NpN (space group Fm-3m) by DFT-PBEsol → K0 199 GPa
Pb2SnTi3O9 (space group P4/mmm), at 4 GPa by mBJ → directional harmonic mean hole mass ⟨1/mh*⟩⁻¹ 0.579 m_e
HfZr2S2Se4 (space group P3m1) by vdW-DF2 → atomic volume 27.1 Å³/atom
LiSnNO (space group Pmmn), same cell size and shape as LiTiNO by DFT (r2SCAN) → CBM effective mass 0.34 m_e
Cd3Al2Se6 (space group R3) by hybrid DFT (HSE06) → calculated bandgap energy 2.43 eV
Sr2Ti2O5 (space group P4/mmm) by HSE12s → K0 153 GPa
CrRuFeGa (space group F-43m), on the lattice of CrRuFeAl by DFT (r2SCAN) (remark: doubtful: two programs disagree under PBEsol) → k at 589 nm 3.944
CaNiSi2 (space group Cmcm) by HISS → atomic volume 16.5 Å³/atom
RhCo6Pt (space group P-6m2) by vdW-DF2 → ΔHf -0.03 eV per atom
Ti2Nb2Si3 (space group R-3m) by DFT (r2SCAN) → atomic volume 17.0 Å³/atom
Ba2CaS3 (space group P-3m1) by SevenNet-0+D3(BJ) (machine-learned potential) → VRH shear modulus G 25.44 GPa, Young's modulus (Voigt–Reuss–Hill average) 65.53 GPa, stiffness matrix element C11 81.92 GPa, stiffness matrix element C12 33.20 GPa, stiffness matrix element C13 39.31 GPa, stiffness matrix element C33 75.48 GPa
NiAl2Cu3 (space group Pmmm) by DFT (r2SCAN) → K0 159 GPa
CuAgCdSnSe2Te2 (space group P1) by DFT (r2SCAN) → ΔHf -0.35 eV per atom
KNaLiAg3P2 (space group R3m) by DFT (LDA) → strong optical absorption onset E_onset at 10 μm⁻¹ 1.197 eV, n(589 nm) 3.608, n(193 nm) 0.992, k at 193 nm 1.337
Lu3Si7 (space group Cmmm) by r²SCAN+SOC → near-Fermi-level density of states (DOS, window half-width ≈ 0.2 eV) 0.215 states/eV per atom
MnBPb (space group P21/m), spins up-down-up-down by hybrid DFT (HSE06) → calculated bandgap energy 0.00 eV
MnNiGa4 (space group P4/mmm) by DFT (r2SCAN) → magnetic moment 0.54 μB/atom
C9H3BCl4F2N2 (space group P-1), under 3 GPa pressure by DFT (LDA) → directional harmonic mean hole mass ⟨1/mh*⟩⁻¹ 1.974 m_e
KLiAgF6 (space group P-31c) by DFT-PBEsol → ΔHf -1.81 eV per atom
Ga4Al4Te3SeS4 (space group P3m1), -4.5% uniaxial strain along [11-20], other dimensions held by r²SCAN+D3(BJ) → CBM effective mass 0.47 m_e
Pb2CdSnTe4 (space group R3m), -1% uniaxial strain along [0001] by DFT (r2SCAN) → strain energy Es 0.449 meV per atom, uniaxial stress σ (positive in tension) -0.414 GPa
La2FeIr4Ga3 (space group P-4m2) by DFT (r2SCAN) (remark: not the ground state) → lowest optical phonon frequency at Γ (imaginary shown as negative) 46.72 cm-1
Cs2KYBr6 (space group P4/mmm), ordered P4/mmm structure with 33% unlike-atom pairs by SevenNet-0+D3(BJ) (machine-learned potential) → atomic volume 40.4 Å³/atom
Bi2S3 (space group Pccn) by DFT (r2SCAN) (remark: doubtful) → CBM effective mass 0.36 m_e [measured: Bi2S3 (Pnma): electron mass = 0.76 m_e (polycrystal, 3.4e+19 carriers per cm³, 295 K)]
Ca2Al2S5 (space group P-3m1) by r²SCAN+D3(BJ) → atomic volume 22.2 Å³/atom
CoPS (space group P21/c) by DFT (r2SCAN) → ΔHf -0.63 eV per atom
Co2NiIr2Al5 (space group P-1), C2/m order by DFT (r2SCAN) → magnetic moment 0.18 μB/atom
C12H10Cl2HgN2O4 (space group P-1) by HSE06+D3 → unit-cell edge length a 3.857 Å, lattice parameter b 6.373 Å, c lattice constant 14.77 Å, density 2.434 g/cm3, mean nearest-neighbour (NN) spacing 1.259 Å, shortest center-to-vertex distance in the Hg coordination polyhedron 2.428 Å [measured: a = 3.83, b = 6.563, c = 14.583 Å (single crystal, 298 K, single-crystal X-ray diffraction, on the paper's own axes)]
C2H6Cd (space group P21/c), on the lattice of C2H6Zn by HSE06+D3(BJ) → CBM effective mass 1.67 m_e
Ca2Fe2Sn2C (space group C2/m), on the lattice of Ca2Fe2Ge2C by TM → near-Fermi-level density of states (DOS, window half-width ≈ 0.2 eV) 0.454 states/eV per atom
Mn2CoPt2Cu3 (space group Amm2) by DFT (r2SCAN) → atomic volume 13.3 Å³/atom
BaSr2Bi2O6 (space group I4/mmm) by WC → directional harmonic mean hole mass ⟨1/mh*⟩⁻¹ 0.247 m_e